Computed values

At the WC level, Ba2SrMg3O6 (space group C2) shows a mean atomic volume of 16.4 Å³/atom.

At the PBEsol level, the (10-10) face of intermetallic Mg5Cu (space group P-62m, hexagonal) (9.2 Å film) shows a surface energy γ of 0.86 J/m².

At the PBEsol level, Si substituting for Sn (site 2 of 2) in FeSn2 (space group Fmmm) (1 in 24) shows an average DOS within approximately ±0.4 eV of the Fermi level of 0.540 states/eV per atom, a total magnetization of the cell of 0.000 μB and a maximum site-projected spin moment of 1.666 μB.

According to PBEsol, a slab model of the (10-10) surface of indium bismuth oxide (InBiO2) (about 9 Å thick (on the ordered crystal's own axes)) has a calculated band-gap energy of 0.00 eV.

At the HSE06 level, an iodine substitutional on selenium in Cd2Zn2S3Se (space group P2, monoclinic) (1 in 4) shows a calculated widest band gap in the vicinity of the Fermi level of 2.127 eV and a calculated energy of the lowest unoccupied state relative to the highest occupied state of 0.000 eV.

According to vdW-DF-cx, an arsenic substitutional on germanium in La2Cu2GeSn (space group P-6m2, hexagonal) (1 in 4) has an average DOS within approximately ±0.4 eV of the Fermi level of 0.611 states/eV per atom.

According to HSE06, Mg5ZnGeO8 (space group Immm, orthorhombic) (remark: doubtful: it includes the strain energy of another functional's geometry) has a ΔH_mix relative to Mg6GeO8 (Fm-3m) and Zn6GeO8 (Fm-3m) of -1.076 meV per atom.

At the r2SCAN+SOC level, the (001) face of intermetallic TiPt2Zn2 (space group C2/m, monoclinic) (13.3 Å film) shows an average DOS within approximately ±0.2 eV of the Fermi level of 0.382 states/eV per atom.

According to HSE06, an yttrium substitutional on niobium in A15 Nb3Au (1 in 24) has a substitution energy E_sub of 0.21 eV.

According to r2SCAN+SOC, the (110) face of intermetallic AgCuAu2Sn2 (space group Cmme, orthorhombic) (5.3 Å film) (remark: doubtful: it includes the strain energy of another functional's geometry) has a surface energy γ of 0.63 J/m².

According to LDA, a molybdenum substitutional on platinum in L10 CoPt (space group P4/mmm, tetragonal) (1 in 16) (remark: doubtful) has an average DOS within approximately ±0.4 eV of the Fermi level of 1.332 states/eV per atom, a near-EF spin polarization of -44.89 %, a total magnetization of the cell of 30 μB and a maximum site-projected spin moment of 1.710 μB.

According to DSH, SrTa2O6 (space group Pnma) has a calculated widest band gap in the vicinity of the Fermi level of 5.997 eV and a calculated energy of the lowest unoccupied state relative to the highest occupied state of 5.997 eV. When it is measured, the band gap is 4.4 eV (powder, diffuse-reflection absorption spectroscopy).

According to HSE12s, intermetallic Ni7Zn3 (space group C2/m, monoclinic) has a calculated band-gap energy of 0.00 eV.

According to HSE06, a neutral iron vacancy (next to 4 Fe, 6 Ni and 2 Pd) in intermetallic Fe6PdNi5 (space group Cmmm, orthorhombic) (36-atom cell) has an average DOS within approximately ±0.4 eV of the Fermi level of 0.348 states/eV per atom, a near-EF spin polarization of -38.10 % and a maximum site-projected spin moment of 3.429 μB.

According to DD-RSH-CAM, an indium substitutional on phosphorus (site 2 of 5) in beryllium phosphide (BeP2) (space group C2/c, monoclinic) (1 in 32) has a calculated widest band gap in the vicinity of the Fermi level of 0.742 eV and a calculated energy of the lowest unoccupied state relative to the highest occupied state of 0.742 eV.

At the PET-OMat-S (machine-learned potential) level, intermetallic Fe3Al (space group Immm, orthorhombic) shows an elastic tensor component C44 of 124.8 GPa, a ν (Hill average) of 0.337, a longitudinal wave speed cL in a polycrystal of 5.302 km/s, a polycrystalline shear wave velocity of 2.630 km/s and a Debye temperature from elastic constants of 386.6 K.

According to HSE06, La substituting for Ca in Sr2CaCu2 (space group P4/mbm) (1 in 6) has an average DOS within approximately ±0.4 eV of the Fermi level of 0.577 states/eV per atom.

According to LDA, the (100) face of intermetallic SrPdAuSn2 (space group P4/nmm, tetragonal) (4.7 Å film) (remark: doubtful) has an average DOS within approximately ±0.2 eV of the Fermi level of 0.682 states/eV per atom.

According to HSE06, the (111) face of nickel arsenide (Ni2As) (space group Fm-3m, cubic) (15.6 Å film) has an electron work function of 4.77 eV.

According to r2SCAN, a neutral oxygen vacancy in yttrium copper oxide (YCu7O12) (space group Im-3, cubic) (40-atom cell, from the pure elements) has a formation energy E_f of 1.21 eV.

According to rVV10, a neutral vanadium vacancy (next to 1 S and 5 Se) in Mo2V2S5Se3 (space group Pm, monoclinic) (24-atom cell, from the pure elements) (remark: doubtful: the cell, or its vacuum, may be too small for this result) has a formation energy E_f of 3.73 eV.

According to PBEsol+DMFT, the (10-10) surface of Mg2Ni3P (space group P63/mmc) (4.2 Å film) has a long-time d-shell moment in the paramagnet (maximum over sites) of 0.111 μB, a max. instantaneous d moment of 0.942 μB and a ratio of the quasiparticle effective mass to the band mass of 1.319.

At the WC level, the (001) surface of V2Al3 (space group P4132) (10.0 Å film) shows an electron work function of 3.98 eV.

According to r2SCAN+D3(BJ)-ATM, a neutral Mo vacancy (site 4 of 5) in TaMo10 (space group C2/m) (33-atom cell) has an average DOS within approximately ±0.4 eV of the Fermi level of 0.599 states/eV per atom.